Simulation summary

At the DFT-r2SCAN level, orthorhombic MgPd4Pt (space group Cmmm, #65) shows an energy of formation of -0.37 eV/atom.
At the DFT-r2SCAN level, hexagonal BO3PSr3 (space group P6_3/mmc, #194) shows a volume of 19.1 Å³/atom. As measured, it has a volume of 19.02 Å³/atom (diffraction).
At the HSE06 with spin-orbit coupling where it matters, averaged at 300 K, over all directions level, HfSiO4 (space group I41/amd) (carriers: holes) shows a mean hole mass in HSE06 of 2.34 mₑ.
According to DFT-r2SCAN, Cr2GaC MAX phase (space group P63/mmc) (no spin) has a bulk modulus of 205 GPa. In the lab, Cr2GaC (P63/mmc) shows a bulk modulus of 188 GPa (powder, synchrotron XRD in a diamond anvil cell to 50 GPa).
At the DFT-r2SCAN level, the (1 0 5) surface of tetragonal Rh5Y4Zr (space group P4/mmm, #123) shows a surface energy of 1.41 J/m2.
According to DFT-r2SCAN, BaFe2O4 (space group P63) has a density of 4.66 g/cm³, an energy above competing phases of 13 meV/atom and a cohesive energy of 5.41 eV/atom. When BaFe2O4 (hexagonal, P63/mmc) is measured, the density is 4.78 g/cm³ (298 K, X-ray).
According to DFT-r2SCAN, the (0 0 1) surface of tetragonal C4Hf4Nb (space group I4/m, #87) has a work function of 3.65 eV.
At the DFT-r2SCAN level, Th3Cu4Si4 (space group Immm) shows an energy of formation of -0.67 eV/atom.
At the DFT-r2SCAN level, hexagonal AsMnNi (space group P-62m, #189) shows a density of 7.63 g/cm³, an energy above competing phases of 18 meV/atom, a cohesive energy of 3.98 eV/atom and a states at Fermi level of 0.37 per eV per atom.
According to revTPSS, Sc4CoNi2 (space group R-3m) has an energy of formation of -0.31 eV/atom.
At the r2SCAN+rVV10 level, the (3 2 1) surface of tetragonal Ag5Te3 (space group I4/mcm, #140) shows a surface energy of 0.36 J/m2.
At the r2SCAN+rVV10 level, the (010) surface of Sr14Nb6O29 (space group P1) shows a surface energy of 1.12 J/m2.
At the DFT-r2SCAN level, zinc-blende GaN (space group F-43m) shows a lattice thermal conductivity in its best direction at 300 K by the Boltzmann equation in r2SCAN of 224.11 W/(m K) and a rise in the lattice thermal conductivity in r2SCAN at 300 K with one isotope of each element of 44.2 %.
At the DFT-r2SCAN level, the (102) surface of HfZrO (space group P21/c) shows a work function of 3.80 eV.
According to rev-vdW-DF2, SrPa2O6 (space group P-3m1) has a density of 8.49 g/cm³ and an energy above competing phases of 26 meV/atom.
According to r2SCAN+U, triclinic F11Mn5O (space group P1, #1) has a bulk modulus of 31 GPa.
At the r2SCAN+D4 level, rhombohedral CI2Sc2 (space group R-3m, #166) shows a net moment of 0.00 μB/atom.
At the DFT-r2SCAN level, the (21-31) surface of rhombohedral Co15Ti2Y2 (space group R-3m, #166) shows a surface energy of 2.17 J/m2.
At the HSE06, on the structure from r2SCAN+U level, cubic magnesium chromite (MgCr2O4) (space group Fd-3m, #227) shows an electronic permittivity of 3.98.
According to Slack's formula on r2SCAN's elastic constants, trigonal GaGeO3 (space group P-31m, #162) has a lattice thermal conductivity at 300 K by Slack's formula of 7.7 W/(m K).
According to DFT-r2SCAN, monoclinic gallium orthoarsenate (GaAsO4) (space group P2_1/c, #14) has a lattice thermal conductivity along a at 300 K by the Boltzmann equation in r2SCAN of 22.07 W/(m K), a lattice thermal conductivity along b at 300 K by the Boltzmann equation in r2SCAN of 19.89 W/(m K), a lattice thermal conductivity along c at 300 K by the Boltzmann equation in r2SCAN of 23.65 W/(m K), a free path beyond which half of the heat is carried at 300 K by the Boltzmann equation in r2SCAN of 48.1 nm, a mean lattice thermal conductivity with one isotope of each element at 300 K by the Boltzmann equation in r2SCAN of 23.31 W/(m K) and a share of the heat-carrying phonons' scattering that is by four-phonon collisions at 300 K by the Boltzmann equation in r2SCAN of 3.9 %.
At the DFT-PBEsol level, orthorhombic Au3In (space group Pmmn, #59) shows a net moment of 0.00 μB/atom.
At the DFT-r2SCAN level, Y2MgZn3 (space group P-3m1) (spin-orbit: if heavy) shows a resistivity at 300 K of a square wire 8 nm wide in r2SCAN, with any correction for spin-orbit coupling of 48.3 μΩ cm.
According to strained cells' stresses (r2SCAN+rVV10), orthorhombic BiIO2Sr (space group Cmcm, #63) has a longitudinal modulus, as AMSET was given it of 79 GPa.